{"compound": "YCrO4 (yttrium chromate(V))", "space_group": "I4_1/amd, #141", "system": "element: Cr", "method": "PBEsol+U+V (U and V by linear response)", "largest moment of an atom by PBEsol+U+V [μB]": 0.83}
{"compound": "lithium barium samarium selenide (LiBaSmSe3)", "space_group": "Cmcm, #63", "method": "DFT-PBE", "volume [Å³ per atom]": 28}
{"compound": "SrCuO2I", "space_group": "Cmcm, #63", "method": "hybrid DFT (HSE06)", "volume [Å³ per atom]": 21}
{"compound": "K3SiCl6", "space_group": "C2/m, #12", "method": "r²SCAN+rVV10", "energy of formation [eV per atom]": -1.9}
{"compound": "silver ruthenium niobium oxide (Ag2RuNbO6)", "space_group": "R-3, #148", "method": "DFT (r2SCAN)", "volume [Å³ per atom]": 13}
{"compound": "rubidium potassium bromide (RbKBr2)", "space_group": "Fm-3m, #225", "method": "an optimally tuned hybrid (PBE-based, with a spin-orbit correction)", "calculated excess of the least direct gap over the band gap, by the optimally tuned hybrid [eV]": 0.08}
{"compound": "Ba6Cr5SiO16", "space_group": "R3, #146", "method": "DFT (r2SCAN)", "remark": "the magnetic order is undecided", "largest atomic moment [μB]": 2.34, "magnetisation [T]": 0.00, "lead of parallel spins over the best other order [meV per magnetic atom]": -121}
{"compound": "titanium iron beryllium silicide (TiFeBeSi)", "space_group": "F-43m, #216", "method": "DFT (r2SCAN)", "density [g/cm³]": 5.31, "cohesive energy [eV/atom]": 4.82}
{"compound": "Na2FeCrS4", "space_group": "P2/c", "method": "DFT (r2SCAN)", "energy of formation [eV per atom]": -1.0}
{"compound": "cesium manganese fluoride (Cs3Mn2F9)", "space_group": "C2, #5", "method": "r²SCAN+U+rVV10", "volume [Å³ per atom]": 18}
{"compound": "NdMg3 intermetallic", "space_group": "P6_3/mmc, #194", "method": "DFT-PBE", "bulk modulus [GPa]": 37}
{"compound": "silver bromide (AgBr2)", "space_group": "C2/m, #12", "method": "HSEsol", "energy of formation [eV per atom]": -0.2}
{"compound": "bismuth rhodium bromide (BiRhBr)", "space_group": "P2_1/c, #14", "method": "r²SCAN+rVV10", "density [g/cm³]": 9.25, "energy above competing phases [meV/atom]": 261, "cohesive energy [eV/atom]": 3.47, "states at Fermi level [per eV per atom]": 0.23}
{"compound": "TlBi2O4Br", "space_group": "Amm2, #38", "method": "r²SCANh", "volume [Å³ per atom]": 18}
{"compound": "Zn2Te3O8", "space_group": "C2/c, #15", "observed": "volume = 14.82 Å³/atom (diffraction)", "method": "DFT (r2SCAN)", "volume [Å³ per atom]": 15}
{"compound": "cadmium titanium oxide (Cd3TiO5)", "space_group": "P3m1, #156", "method": "hybrid DFT (HSE06)", "energy of formation [eV per atom]": -1.7}